First-principles data

r²SCAN gives Li2AlF5 (lithium aluminum fluoride) in P-3, trigonal a volume of 9 Å³/atom.
PBE predicts that InAlF4 in P6222 has a volume of 25 Å³/atom.
r2SCAN+rVV10 gives Rb2CuHgBr6 (rubidium copper mercury bromide) in P21/c, monoclinic a volume of 31 Å³/atom.
r²SCAN predicts that KBa2Cd3Pb3 in P63/mcm has a volume of 35 Å³/atom.
PBE gives TiTa2Co2Si3 in Cmcm a volume of 14 Å³/atom.
r2SCAN+U gives VSiF6 in Fm-3m, cubic a volume of 13 Å³/atom.
vdW-DF-cx predicts that BaPbI4 (barium lead iodide) in R-3m, rhombohedral has a volume of 43 Å³/atom.
In experiments on NaV2O4 (C2/c), the volume is 11.58 Å³/atom (293 K, diffraction). r2SCAN+U gives NaV2O4 (sodium vanadium oxide) in Pmmn, orthorhombic a volume of 12 Å³/atom.
r2SCAN+U predicts that CsNiPO4 in Pna21 has a volume of 16 Å³/atom.
r²SCAN predicts that WC-type CrC in P-6m2 has a volume of 8 Å³/atom.
r²SCAN gives Ba2HgAlSi2 (barium mercury aluminum silicide) in P-6m2, hexagonal a volume of 29 Å³/atom.
r2SCAN+rVV10 predicts that C2H4O3Se in P-1, triclinic has a volume of 10 Å³/atom.
HSEsol predicts that CaAl2Si2-type BaMg2As2 has a volume of 26 Å³/atom.
r²SCAN gives ScNiGa4Si (scandium nickel gallium silicide) in P4/mmm, tetragonal a volume of 16 Å³/atom.
r²SCAN gives Mn4Fe2BeSi2 (manganese iron beryllium silicide) in Amm2, orthorhombic a volume of 12 Å³/atom.
r2SCAN+D4 predicts that ordered TeBr0.5Cl0.5 in C2/m, monoclinic has a volume of 32 Å³/atom.
r²SCAN gives cesium sodium gadolinium chloride (Cs2NaGdCl6) in Fm-3m, cubic a volume of 32 Å³/atom.
HSE06 gives LiSrNbO4 (lithium strontium niobium oxide) in I-4, tetragonal a volume of 15 Å³/atom.
r2SCAN+U predicts that NaNi3O4 (sodium nickel oxide) in Immm, orthorhombic has a volume of 9 Å³/atom.
r²SCAN predicts that the Y-Ti-Fe-Co compound YTi3Fe6Co2 in P3m1, trigonal has a volume of 14 Å³/atom.
r²SCAN predicts that Sr2CuH6 (strontium copper hydride) in I4/mmm, tetragonal has a volume of 11 Å³/atom.
r²SCAN gives Na2CdSiO4 in I-42m a volume of 14 Å³/atom.
PBE gives Lu3Se2SI3 in Pmmn a volume of 39 Å³/atom.
r2SCAN+rVV10 predicts that Na2SiB3 in R-3m, rhombohedral has a volume of 15 Å³/atom.